Simulation summary

r2SCAN meta-GGA predicts that eta-Mo$_{6}$Ni$_{6}$C has a volume of 12.2 Å³/atom.
r2SCAN meta-GGA predicts that TaMoSn (space group P4/nmm) has a volume of 18.7 Å³/atom.
r2SCAN+rVV10 gives Cd7Sb2Te4 (space group P42/nmc) a volume of 32.9 Å³/atom.
r2SCAN+rVV10 predicts that CsHf$_{12}$Sb$_{4}$Te$_{4}$ (space group Cmmm, no. 65) has a volume of 26.2 Å³/atom.
r2SCAN meta-GGA predicts that LiRhZnSn (space group F$\bar{4}$3m, no. 216) has a volume of 15.1 Å³/atom.
r2SCAN meta-GGA gives Cu$_{16}$Zn$_{8}$ThGe$_{7}$S$_{32}$ (space group P$\bar{4}$2m, no. 111) a volume of 18.9 Å³/atom.
r2SCAN meta-GGA gives LaPt (space group Cmcm, no. 63) a volume of 25.3 Å³/atom.
r2SCAN meta-GGA predicts that Ba4Sr5Cd3Mo4O24 (space group P-1) has a volume of 14.4 Å³/atom.
DFT (PBEsol) gives TaGa2Si (space group Cmmm) a volume of 15.3 Å³/atom.
r2SCAN meta-GGA gives Ag$_{7}$CmTiV$_{7}$O$_{8}$F$_{32}$ (space group P1, no. 1) a volume of 13.0 Å³/atom.
r2SCAN+D3 predicts that Sr6Rh (space group Pnma) has a volume of 47.4 Å³/atom.
r2SCAN+rVV10 predicts that Li$_{2}$NbO$_{3}$ (space group Immm, no. 71) has a volume of 9.1 Å³/atom.
r2SCAN meta-GGA gives Ba$_{2}$ZnNiO$_{5}$ (space group Amm2, no. 38) a volume of 14.6 Å³/atom.
r2SCAN+rVV10 predicts that Cs$_{2}$C$_{2}$O$_{4}$ (caesium oxalate) (space group P2$_{1}$/c, no. 14) has a volume of 18.6 Å³/atom. Experimentally, it has a volume of 19.46 Å³/atom (diffraction).
r2SCAN meta-GGA gives HfV(PO$_{4}$)$_{3}$ (space group R$\bar{3}$, no. 148) a volume of 13.7 Å³/atom.
r2SCAN meta-GGA predicts that Hf3TiN4 (space group R-3m) has a volume of 11.1 Å³/atom.
r2SCAN+rVV10 predicts that IrPS (space group Pca2$_{1}$, no. 29) has a volume of 15.1 Å³/atom.
r2SCAN meta-GGA predicts that Ti$_{2}$V$_{3}$CrB$_{2}$C$_{4}$ (space group Pmmn, no. 59) has a volume of 9.2 Å³/atom.
r2SCAN+rVV10 gives Hg$_{8}$ZnTe$_{9}$ (space group C2, no. 5) a volume of 30.5 Å³/atom.
r2SCAN meta-GGA gives ErPt$_{2}$ Laves phase a volume of 18.3 Å³/atom. When it is measured, the volume is 18.11 Å³/atom (diffraction).
r2SCAN+rVV10 predicts that CsCuWTe$_{4}$ (space group I$\bar{4}$, no. 82) has a volume of 34.1 Å³/atom.
r2SCAN+rVV10 gives Hf2O3Te (space group Pca21) a volume of 15.4 Å³/atom.
r2SCAN meta-GGA predicts that PdSi$_{2}$ (space group Pa$\bar{3}$, no. 205) has a volume of 17.0 Å³/atom.
r2SCAN meta-GGA gives Y$_{3}$Sc$_{2}$Ge$_{3}$ (space group P6$_{3}$/mcm, no. 193) a volume of 23.0 Å³/atom.
r2SCAN+rVV10 predicts that SrPbSnTeSe$_{2}$ (space group Cm, no. 8) (nonmagnetic calculation) has a volume of 31.2 Å³/atom.
r2SCAN+rVV10 predicts that ZnSnBiSb (space group R3m) has a volume of 32.5 Å³/atom.
r2SCAN+rVV10 predicts that Mg$_{2}$Sn$_{3}$Se$_{8}$ (space group P$\bar{3}$m1, no. 164) has a volume of 24.6 Å³/atom.
r2SCAN+U gives WPoO6 (space group R-3) a volume of 12.9 Å³/atom.
r2SCAN meta-GGA gives Y3Ni2C4I (space group Amm2) a volume of 15.8 Å³/atom.
r2SCAN meta-GGA predicts that Pa$_{2}$C (space group P$\bar{3}$m1, no. 164) has a volume of 20.1 Å³/atom.
r2SCAN meta-GGA predicts that Ba$_{5}$Ta$_{4}$O$_{14}$ (space group Amm2, no. 38) has a volume of 15.5 Å³/atom.
DFT (PBEsol) predicts that CaPt2Al (space group P63/mmc) has a volume of 18.7 Å³/atom.